Computed values

vacancy-ordered double perovskite Rb2PtI6, under biaxial strain of -1.5% in the (001) plane / HSE06 / calculated electronic band gap 1.05 eV [lab value: unstrained Rb2PtI6 (Fm-3m): band gap = 1.33 eV (powder)]
ceria (CeO2) / HSE06 / calculated electronic band gap 3.45 eV [lab value: band gap = 3.23 eV (fluorite, diffuse reflectance)]
trigonal SnSSe (P3m1, no. 156), cell parameters taken from GeSSe / HSEsol / calculated electronic band gap 0.85 eV [lab value: SnSSe (alloy, P-3m1): band gap = 1.59 eV (nanostructure, diffuse reflectance)]
In4B4As3Sb5 (Pmm2), +1.5% uniaxial strain along [100] / r2SCAN / calculated electronic band gap 0.00 eV
Na2GeO3 (Cmc21), +1.5% biaxial strain in the (001) plane / HSE06@PBE / calculated electronic band gap 4.85 eV
MgCd2ZnO4 (Pm), +1.8% shear strain between [100] and [010] / HSE06@PBE / calculated electronic band gap 2.03 eV
orthorhombic Au2PbP2 (gold lead phosphide) (Cmcm, no. 63), +1.5% biaxial strain in (010), no Poisson relaxation / PBE / calculated electronic band gap 0.00 eV
anatase TiO2 (I41/amd), -3% biaxial strain in the (100) plane / PBE / calculated electronic band gap 2.10 eV [lab value: unstrained TiO2 (anatase, I41/amd): band gap = 3.2 eV (bulk value)]